Computed values

Q: What does r²SCAN+rVV10 give for indium monoselenide in No. 59?
A: The incompressibility is 42 GPa.
Experiment gives InSe (3-layer polytype, R3m) a bulk modulus of 35 GPa (ultrasonic measurement).

Q: What does r²SCAN+rVV10 give for elpasolite CLYC?
A: The incompressibility is 26 GPa.

Q: What does r²SCAN give for Cu3YSe3 in No. 148?
A: The incompressibility is 67 GPa.

Task: estimate the r²SCAN+rVV10 result for CdDy2Te4 in No. 227.
Answer: incompressibility 47 GPa

Task: estimate the r²SCAN result for La6Ir2Pt in P-31m.
Answer: incompressibility 54 GPa

Task: estimate the r²SCAN result for SnTaFe2 in No. 225.
Answer: incompressibility 168 GPa

Q: What does r²SCAN give for Zn2Cu3Pt3 in No. 47?
A: The incompressibility is 191 GPa.

Task: estimate the r²SCAN result for Mg6PdSb2 in P-62m.
Answer: incompressibility 53 GPa

Task: estimate the r²SCAN result for Rh2CaGeSi in No. 107.
Answer: incompressibility 121 GPa

Q: What does r²SCAN give for YTiTaO6 in P21/c?
A: The incompressibility is 170 GPa.

Task: estimate the r²SCAN result for ZnPd6Ba2B in No. 166.
Answer: incompressibility 89 GPa

Q: What does r²SCAN give for Zn4PtSc5 in No. 123?
A: The incompressibility is 92 GPa.

Task: estimate the r²SCAN result for RhGaMgO4 in No. 91.
Answer: incompressibility 201 GPa

Task: estimate the r²SCAN result for AlGa2PdY in No. 119.
Answer: incompressibility 105 GPa

Q: What does r²SCAN give for Ti2Y in No. 63?
A: The incompressibility is 63 GPa.

Task: estimate the r²SCAN result for CaMgAu in P4/nmm.
Answer: incompressibility 52 GPa

Task: estimate the r²SCAN+U result for MoZrSr2O6 in No. 14.
Answer: incompressibility 167 GPa

Task: estimate the r²SCAN+U result for orthorhombic chromium molybdate.
Answer: incompressibility 42 GPa
In the lab, Cr2Mo3O12 (monoclinic P2_1/a (alpha), P21/c) shows a bulk modulus of 28.7 GPa (high-pressure synchrotron powder XRD).

Q: What does r²SCAN+U give for Na2VSO4F3 in No. 2?
A: The incompressibility is 53 GPa.

Q: What does r²SCAN give for Ca2AgGa in Amm2?
A: The incompressibility is 38 GPa.

Q: What does r²SCAN+rVV10 give for CeLiKS3 in No. 11?
A: The incompressibility is 30 GPa.

Task: estimate the r²SCAN result for PtSrP2O7 in No. 74.
Answer: incompressibility 72 GPa

Task: estimate the r²SCAN result for Sc8P3NS3 in No. 166.
Answer: incompressibility 96 GPa

Q: What does r²SCAN give for Cr3As in No. 223?
A: The incompressibility is 48 GPa.